Computed values

With DFT-r2SCAN, we obtain for La3GdO6 [Ia-3] (remark: the magnetic order is undecided) a maximum atomic magnetic moment μ_max of 6.87 Bohr magnetons, a net magnetization of 0.46 T and an energy change from FM to the most stable non-FM ordering of 0.0 meV per magnetic atom. With DFT-r2SCAN, we obtain for Cu12OsO4(PO4)3 [P1] (remark: the magnetic order is undecided) a maximum atomic magnetic moment μ_max of 0.35 Bohr magnetons, a net magnetization of 0.03 T and an energy change from FM to the most stable non-FM ordering of -6 meV per magnetic atom. Calculations on LaHg2 [P6/mmm] with r2SCAN+D4 yield a maximum atomic magnetic moment μ_max of 0.13 Bohr magnetons, a net magnetization of 0.04 T, a spin polarization ratio at the Fermi energy (absolute value) of 25 % and an energy change from FM to the most stable non-FM ordering of 8 meV per magnetic atom. With DFT-r2SCAN, we obtain for CaCu5-type ThFe5 a maximum atomic magnetic moment μ_max of 2.69 Bohr magnetons, a net magnetization of 1.47 T, a spin polarization ratio at the Fermi energy (absolute value) of 59 % and an energy change from FM to the most stable non-FM ordering of 132 meV per magnetic atom. Calculations on La2CuSi2 [C2/m] with DFT-r2SCAN (remark: the magnetic order is undecided) yield a maximum atomic magnetic moment μ_max of 0.15 Bohr magnetons, a net magnetization of 0.06 T and a spin polarization ratio at the Fermi energy (absolute value) of 7 %. With DFT-r2SCAN, we obtain for kagome iron monostannide a maximum atomic magnetic moment μ_max of 2.60 Bohr magnetons, a net magnetization of 0.76 T, a spin polarization ratio at the Fermi energy (absolute value) of 7 % and an energy change from FM to the most stable non-FM ordering of 12 meV per magnetic atom. As measured, it has an ordered moment of 1.55 μB (for Fe, 4.2 K). With DFT-r2SCAN, we obtain for Sc15W16MoN48 [P1] a maximum atomic magnetic moment μ_max of 1.33 Bohr magnetons, a net magnetization of 0.00 T and an energy change from FM to the most stable non-FM ordering of -3 meV per magnetic atom. With DFT-r2SCAN, we obtain for Zn4Sn3MoP16O48 [P1] (remark: the magnetic order is undecided) a maximum atomic magnetic moment μ_max of 2.19 Bohr magnetons, a net magnetization of 0.05 T and an energy change from FM to the most stable non-FM ordering of 0.0 meV per magnetic atom. With DFT-r2SCAN, we obtain for YFe4Al8 [I4/mmm] a maximum atomic magnetic moment μ_max of 2.01 Bohr magnetons, a net magnetization of 0.43 T, a spin polarization ratio at the Fermi energy (absolute value) of 45 % and an energy change from FM to the most stable non-FM ordering of 5 meV per magnetic atom. Calculations on LuFe2 [P63/mmc] with DFT-r2SCAN yield a maximum atomic magnetic moment μ_max of 2.55 Bohr magnetons, a net magnetization of 0.94 T, a spin polarization ratio at the Fermi energy (absolute value) of 63 % and an energy change from FM to the most stable non-FM ordering of 28 meV per magnetic atom. Experimentally, LuFe2 (C15 cubic Laves, Fd-3m) has an ordered moment of 1.7 μB (for Fe, neutron diffraction). Experimentally, LuFe2 (Fd-3m) has a saturation moment per atom of 0.967 μB. With r2SCAN+U, we obtain for Cu15Mg8GeO32 [C2/m] (remark: the magnetic order is undecided) a maximum atomic magnetic moment μ_max of 0.27 Bohr magnetons, a net magnetization of 0.02 T, a spin polarization ratio at the Fermi energy (absolute value) of 87 % and an energy change from FM to the most stable non-FM ordering of -0.4 meV per magnetic atom. With DFT-r2SCAN, we obtain for Mn2Pt6B [Fm-3m] (remark: the magnetic order is undecided) a maximum atomic magnetic moment μ_max of 4.33 Bohr magnetons, a net magnetization of 0.86 T, a spin polarization ratio at the Fermi energy (absolute value) of 1 % and an energy change from FM to the most stable non-FM ordering of 1 meV per magnetic atom. Calculations on Cu23VO24 [P-1] with r2SCAN+U yield a maximum atomic magnetic moment μ_max of 1.73 Bohr magnetons, a net magnetization of 0.04 T and an energy change from FM to the most stable non-FM ordering of -27 meV per magnetic atom. With r2SCAN+U, we obtain for Na3MoO4 [P-1] (remark: the magnetic order is undecided) a maximum atomic magnetic moment μ_max of 0.50 Bohr magnetons, a net magnetization of 0.12 T and an energy change from FM to the most stable non-FM ordering of 0.2 meV per magnetic atom. With DFT-r2SCAN, we obtain for FeSn3 [Cmce] a maximum atomic magnetic moment μ_max of 2.48 Bohr magnetons, a net magnetization of 0.29 T, a spin polarization ratio at the Fermi energy (absolute value) of 7 % and an energy change from FM to the most stable non-FM ordering of 5 meV per magnetic atom. Calculations on BaSr2CoO5 [I4/mcm] with DFT-HSE06 yield a maximum atomic magnetic moment μ_max of 3.04 Bohr magnetons, a net magnetization of 0.00 T and an energy change from FM to the most stable non-FM ordering of -5 meV per magnetic atom.